Calculated properties

Calculations on a Cd substitutional (CdSi) in diamond cubic elemental silicon in Fd-3m (1/54 substitution) with DFT-LDA yield a maximum local spin moment of 0.000 Bohr magnetons.

With DFT-LDA, we obtain for neutral antisite Sr on the In sublattice (SrIn) (next to 11 In and 1 Sr) in tetragonal SrIn8 in I4/mmm (In-rich environment, 27 atoms per supercell) (remark: doubtful: it includes the strain energy of another functional's geometry) a formation enthalpy of 0.37 eV.

With DFT (PBEsol), we obtain for rhombohedral Ta7Cr6 (10-11) in R-3m (slab thickness = 12.6 Å) a density of states within about 0.2 eV of the Fermi energy of 1.067 states/eV per atom.

With DFT-LDA, we obtain for Te-site Sb (SbTe) in tetragonal KAuTe2 in P4/mbm (1/16 substitution) a net spin magnetic moment per cell of 0.998 Bohr magnetons and a maximum local spin moment of 0.220 Bohr magnetons.

With MACE-MPA-0 (machine-learned potential), we obtain for monoclinic La5Y3Bi4As2Te2 in Cm a B_0 of 52 GPa.

With r2SCAN+SOC, we obtain for tetragonal VWIr2 in P4/mmm a density of states within about 0.4 eV of the Fermi energy of 0.750 states/eV per atom.

Calculations on trigonal SrSnF6 in P312 with hybrid DFT (HSE06) yield a V/N of 17.7 Å³/atom.

Calculations on S-site C (CS) in tetragonal GeS2 (germanium disulphide) in P42/nmc (1/16 substitution) with rev-vdW-DF2 yield a ΔE_sub of 4.86 eV.

Calculations on Zn substituting for As in La2Pt3As in Fmmm (1 in 6) with vdW-DF2 yield a density of states within about 0.4 eV of the Fermi energy of 0.532 states/eV per atom.

With DFT (r2SCAN), we obtain for W-site Hf (HfW) in tetragonal WGe2 (tungsten digermanide) in I4/mmm (1/9 substitution) a density of states within about 0.4 eV of the Fermi energy of 0.264 states/eV per atom.

Calculations on wolframite-type magnesium molybdate (001) (slab thickness = 7.3 Å) with HISS yield a calculated minimum direct energy gap of 4.839 eV. Experimentally, MgMoO4 (C2/m) has an optical gap of 4.97 eV (the energy at which the edge's Urbach tails converge, from 100 to 500 K, by optical absorption, on a single crystal).

With DFT (r2SCAN), we obtain for Fe substituting for In in delafossite AgInO2 in R-3m (25% Fe) an a of 3.229 angstrom, a c-axis lattice parameter of 18.86 angstrom, an average bond length at the dopant site (6 nearest neighbors) of 2.062 angstrom and an atomic volume change ΔΩ/Ω_0 of -4.202 %.